Simulation summary

According to DFT-HSE06, Au2 Nb1 (P6/mmm) (under biaxial strain of +1% in the (0001) plane) (remark: doubtful) has a mean Fermi velocity ⟨v_F⟩ of 8.490 10⁵ m/s. At the rSCAN level, ZrSnSe2S2 (P-4) shows a theoretical E_g^dir of 1.448 eV. According to PET-OMat-S (machine-learned potential), Co2 Ni4 Pd1 Pt1 (Pmmm) (-1% strain applied along the [100] axis) has an atomic volume of 12.1 A^3/atom. At the DFT-PBEsol level, Pb3 S2 Se2 Sn1 (Pmm2) (+1% strain applied along the [100] axis) shows an atomic volume of 26.6 A^3/atom. According to DFT-HSE06, Ni1 Pd1 Zn10 (Imm2) (+0.75% strain applied along the [010] axis) has an atomic volume of 14.1 A^3/atom. According to DFT-PBEsol, Ge1 Ni1 Ti1 (P-62m) (under biaxial strain of +1.6% in the (10-10) plane) has an atomic volume of 13.7 A^3/atom. At the HSE06+D3 level, C2As2F12N2Te4 (P21/c) (at 1 GPa) (remark: doubtful) shows an orientationally averaged effective hole mass (harmonic average) of 4.164 mₑ. According to SevenNet-l3i5 (machine-learned potential), Co1 Ge1 Ti1 (Pnma) has a shear modulus (VRH average) of 51.03 GPa, a Young's modulus (Voigt–Reuss–Hill average) of 138.8 GPa, a Poisson's ratio from the Hill-averaged bulk and shear moduli of 0.360, a longitudinal sound speed in the polycrystalline material of 5.701 km/s, a transverse acoustic velocity v_T in polycrystalline form of 2.667 km/s and a Debye temperature (elastic) of 372.3 K. At the DFT (LDA) level, ThSi2-type YSi2 (I41/amd) shows an atomic volume of 18.3 A^3/atom. Experiment gives YSi2 (P6/mmm) a volume of 17.53 Å³/atom (diffraction). At the rev-vdW-DF2 level, C16H4Cl4As4 (P-1) (at 1.5 GPa) shows a theoretical VBM–CBM gap of 0.00 eV. At the r2SCAN+SOC level, Ge3 Sc5 (P6_3/mcm) (under biaxial strain of +3% in the (0001) plane) (remark: doubtful: the average over energy may be far from the value at the Fermi level itself, and can even change the other way) shows an average DOS within approximately ±0.4 eV of the Fermi level of 0.651 states/eV per atom. According to SevenNet-0 (machine-learned potential), Ru6Al2GaB6 (C2/m) (remark: doubtful: it relaxed to a cell whose proportions differ from the given one's by over 8%) has a ΔE_f of -0.37 eV atom⁻¹. According to DFT-r2SCAN, V9Nb2 (C2/m) (at 9 GPa) has a maximum first-shell bond length around niobium of 2.641 angstrom and a volumetric strain of -4.347 %. According to r2SCAN+rVV10, Mo1 Te8 Ti1 W2 (Pmm2) (remark: doubtful: two programs disagree under rev-vdW-DF2) has a b-axis lattice constant of 14.06 angstrom. At the SevenNet-l3i5 (machine-learned potential) level, Sm1 Zn5 (P6/mmm) shows an atomic volume of 17.7 A^3/atom. Experimentally, Sm1 Zn5 (P6/mmm) has a volume of 17.68 Å³/atom (diffraction). At the rVV10 level, C4H8Cl2N8Zn (P2_1/c) (6 GPa) shows an atomic volume of 9.5 A^3/atom. Experimentally, C4H8Cl2N8Zn (P21/c) at ambient pressure has a volume of 12.12 Å³/atom (293 K, diffraction). According to M08-SO, Cd5 Mg1 S3 Te3 (P3m1) has a theoretical VBM–CBM gap of 2.50 eV. According to MACE-MPA-0 (machine-learned potential), Au2 Ni2 W1 (C2/m) has a shear modulus (VRH average) of 62.55 GPa, a Young's modulus (Voigt–Reuss–Hill average) of 170.8 GPa, a Poisson's ratio from the Hill-averaged bulk and shear moduli of 0.365, a longitudinal sound speed in the polycrystalline material of 4.313 km/s, a transverse acoustic velocity v_T in polycrystalline form of 1.988 km/s and a Debye temperature (elastic) of 272.9 K. At the DFT-PBEsol level, FeCo4Ga (C2/m) shows a ΔE_f of -0.06 eV atom⁻¹. According to PBEsol+SOC, Mo1 Re1 S6 Sn1 (P3m1) has a magnetic moment of 0.08 μB per atom. According to DFT-r2SCAN, B1 F2 (P4_2/mnm) has an average DOS within approximately ±0.2 eV of the Fermi level of 0.522 states/eV per atom. According to PET-OMat-S (machine-learned potential), Ag1 Cd1 Li1 Se4 Si1 (I-4) has a C44 of 18.38 GPa, a Poisson's ratio from the Hill-averaged bulk and shear moduli of 0.317, a longitudinal sound speed in the polycrystalline material of 3.623 km/s, a transverse acoustic velocity v_T in polycrystalline form of 1.876 km/s and a Debye temperature (elastic) of 212.6 K. At the PET-OMat-S (machine-learned potential) level, Ca1 Hf2 Pt3 (P4/mmm) shows a softest optical mode frequency at q = 0 (negative if unstable) of 39.20 1/cm. At the MACE-MPA-0 (machine-learned potential) level, Hf1 In3 Sc3 Se8 (R-3m) shows a softest optical mode frequency at q = 0 (negative if unstable) of 35.14 1/cm. At the Stillinger-Weber (force field) level, Cd1 S2 Se3 Zn4 (Imm2) shows an atomic volume of 22.6 A^3/atom. According to DFT-r2SCAN, ScAlO3 perovskite (Pnma) has an atomic volume of 9.3 A^3/atom. In experiments on it, the volume is 9.30 Å³/atom (293 K, diffraction). According to HLE17, F3 P1 (Ama2) has a median optical transition energy of 13.27 eV. According to DFT-r2SCAN, Cd5STe4 (R-3m) has an atomic volume of 26.6 A^3/atom. According to DFT-r2SCAN, Ca3 In1 Ni8 (R3m) has a unit-cell parameter a of 4.976 angstrom, a unit cell dimension c of 24.51 angstrom, a crystallographic density D_x of 6.677 g/cm^3, a mean nearest-neighbor separation of 2.605 angstrom, a d_min(Ni–first shell) of 2.444 angstrom and a maximum first-shell bond length around nickel of 2.532 angstrom. According to DFT (LDA), Hf2VNi3 (R-3m) has an atomic volume of 13.5 A^3/atom. At the MACE-MPA-0 (machine-learned potential) level, MgPb3Se2Te2 (Cmmm) shows an incompressibility of 43 GPa. According to DD-RSH-CAM, Br1 F1 O2 (Cc) (1 GPa) has a theoretical VBM–CBM gap of 6.64 eV.